1. Sr₂CuO₂Br₂ in I4/mmm: r2SCAN+D4, with HSE06's ε∞ static k value 8.5
2. orthorhombic CuFe₂S₃: r2SCAN, at 300 K with vibrations volume per atom 18.6 Å3/atom [lab value: volume = 18.65 Å³/atom (diffraction)]
3. rock-salt cesium hydride: BLYP E_form -0.20 eV per atom [lab value: formation enthalpy = -50 kJ/mol (cubic)]
4. Cs2PdSe8 in I41/acd: DFT (PBEsol) E_form -0.49 eV per atom
5. β-CdTeO3 in Pnma: r2SCAN+D4 calculated minimum direct energy gap 3.17 eV
6. topaz-OH (Al₂SiO₄(OH)₂) in Pnma: r2SCAN meta-GGA cohesive energy (E_c) 5.66 eV per atom
7. monoclinic nickel tungstate: BEEF-vdW lattice constant a 4.645 Å, unit cell dimension b 5.757 Å, lattice parameter c 4.969 Å, β 89.98 degrees [lab value: a = 4.6, b = 5.666, c = 4.912 Å (powder X-ray diffraction, on the paper's own axes)]
8. pyrophanite (manganese titanate): HSEsol (remark: in its own antiferromagnetic order) magnetic moment 0.00 μB/atom
9. zircon-type ZrSiO₄: SCAN volume per atom 10.9 Å3/atom [lab value: volume = 10.88 Å³/atom (diffraction)]
10. AgPd(IO₃)₃ in P1̄: B3LYP (remark: it relaxed far from the starting structure) calculated band gap E_g 3.61 eV
11. ferrosilite (ferrous metasilicate) in Pbca: r2SCAN meta-GGA lattice constant a 5.241 Å, unit cell dimension b 18.512 Å, lattice parameter c 9.028 Å [lab value: a = 5.239, b = 18.417, c = 9.073 Å (diffraction, on the paper's own axes)]
12. beta-cadmium diphosphide: r2SCAN+D3 (remark: of the electrons alone, at long wavelengths) refractive index 2.99, birefringence δ 0.0944 [lab value: refractive index = 3.422 (single crystal, at 632.8 nm, in the basal plane, 293 K)]
13. Ga2SnGeS6 in Fdd2: r2SCAN meta-GGA volume per atom 24.4 Å3/atom [lab value: volume = 23.79 Å³/atom (298 K, diffraction)]
14. delta3-molybdenum mononitride: vdW-DF2 volume per atom 10.9 Å3/atom [lab value: volume = 10.01 Å³/atom (diffraction)]
15. SnGeS₃ in P2₁/c, using the r2SCAN-rVV10 relaxed structure: PBEsol-1/2 calculated minimum direct energy gap 2.38 eV [lab value: band gap = 2.23 eV]
16. BaV₆O₁₁ in P6₃/mmc: vdW-DF2 E_form -2.77 eV per atom